Computed values

Compound	Space group	Case	Functional	Remark	Result	experimental value
Sr2AuP	R3m	-	PBEsol on HSE06 bands with spin–orbit coupling	-	one-third of the trace of the electron mobility tensor at 300 K 113.5 cm²/(V s); in-plane (basal) electron mobility at 300 K 127.1 cm²/(V s); 300 K electron mobility along the crystallographic c-axis 86.44 cm²/(V s)	-
Ga2PN	P4/mmm	-2.4% biaxial strain in the (001) plane	r2SCAN	without LO-TO splitting	highest phonon wavenumber at q = 0 (without LO–TO splitting) 393 cm-1	-
Ta2Ga	P63/mmc	-	PBEsol	-	calculated E_gap 0.00 eV	-
NbWO4	P2/m	-	LDA	-	calculated E_gap 0.00 eV	-
Mg3Zn3S2Te4	P1	-	r2SCAN	-	highest Γ-point phonon frequency of the simulation cell 351.6 cm-1; energy of mixing ΔE_mix (reference states: Zn3STe2 and Mg3STe2, both in space group Imm2) 34.94 meV/atom	-
Mg2YAu2	I4/mmm	-	LAK	-	mean density of states in a window of roughly ±0.2 eV centred on EF 0.501 states/eV per atom	-
ZrSe3	P21/m	+3% biaxial (001) strain at constant perpendicular cell length	r²SCAN+D3(BJ)	-	nearest-neighbor distance averaged over all atoms 2.545 angstrom; smallest first-neighbour distance of zirconium 2.749 angstrom; distance from Zr to its farthest first-shell neighbor 2.954 angstrom	-
AlCdInO4	R3m	-	PBEsol	-	average electron effective mass 0.22 m0	-
WMo2S4Te2	Cm	-	optB88-vdW	-	calculated smallest direct gap 1.265 eV	-
LiPd2Sn	Fm-3m	-	PBEsol	-	mean density of states in a window of roughly ±0.2 eV centred on EF 0.399 states/eV per atom; mean magnitude of the group velocity on the Fermi surface 8.661 10⁵ m/s	-
GeSe2	R-3m	-	HSE06+D3(BJ)	doubtful: it relaxed to a cell whose proportions differ from the given one's by over 8%	mean density of states in a window of roughly ±0.2 eV centred on EF 0.148 states/eV per atom	-
HfPtNiCu	F-43m	-	HSE06	-	heat of formation -0.57 eV atom⁻¹	-
SrPd2In	P63/mmc	-0.5% strain applied along the [11-20] axis	PET-OMat-S (machine-learned potential)	without LO-TO splitting	highest phonon wavenumber at q = 0 (without LO–TO splitting) 173 cm-1	-
Bi2O2Se	I4/mmm	+1% strain applied along the [001] axis	PET-MAD-S 1.6 (machine-learned potential)	-	volume per atom 18.7 A^3/atom	unstrained Bi2O2Se (I4/mmm): volume 18.49 Å³/atom (diffraction)
HfSSe	P3m1	at 1 gigapascals	HSE06+D3(BJ)	-	volume per atom 21.9 A^3/atom	-
Mo6SnGe	Pm-3	-	LDA	-	speed of sound (longitudinal, polycrystalline) 6.293 km s⁻¹; polycrystalline shear wave velocity 3.398 km s⁻¹; elastic-constant Debye temperature TD 456.1 K	-
LuTaC2	R-3m	-	PET-OMat-S (machine-learned potential)	-	volume per atom 12.6 A^3/atom	-
SrMg5	P6/mmm	-	HSE06	-	mean density of states in a window of roughly ±0.2 eV centred on EF 0.543 states/eV per atom; shear modulus (VRH average) 17.97 GPa; E_Hill 44.90 GPa; C11 47.05 GPa; C12 23.43 GPa; C13 15.46 GPa	-
Li4Mg2ZnCdAs4	I-42m	-	HSE06	-	calculated density 3.981 g/cm³; nearest-neighbor distance averaged over all atoms 2.625 angstrom; a-axis length 6.138 angstrom; lattice constant c 12.27 angstrom; mean Zn–neighbor distance (4 nearest neighbors) 2.584 angstrom; mean Cd–neighbor distance (4 nearest neighbors) 2.727 angstrom	-
TiZnIn2	P4/mmm	in the ScZnIn2 lattice	PBEsol	-	mean density of states in a window of roughly ±0.2 eV centred on EF 0.401 states/eV per atom; orientationally averaged unscreened plasma frequency 4.341 eV; free-carrier plasma energy in the ab plane 4.321 eV; c-axis unscreened plasma energy 4.382 eV; ρ0λ averaged over transport directions 17.23 10⁻¹⁶ Ω m²; resistivity–mean free path product in the basal plane 17.09 10⁻¹⁶ Ω m²	-
TlHHfF6	P1	-	HSE12	without LO-TO splitting	highest phonon wavenumber at q = 0 (without LO–TO splitting) 1872 cm-1	-
2H-TaS2	P63/mmc	+3% biaxial strain in the (0001) plane	HSE06+D3(BJ)	-	lowest zone-center optical phonon frequency (negative if imaginary) 34.44 cm-1	-
Mg2LaHgP3	P63/mmc	-	BEEF-vdW	doubtful: the smearing may have much effect on the result; without LO-TO splitting	highest phonon wavenumber at q = 0 (without LO–TO splitting) 372 cm-1	-
InRhF6	R-3	-	PBEsol	-	shear modulus (VRH average) 26.32 GPa; E_Hill 63.45 GPa; C11 60.45 GPa; C12 4.30 GPa; C13 35.20 GPa	-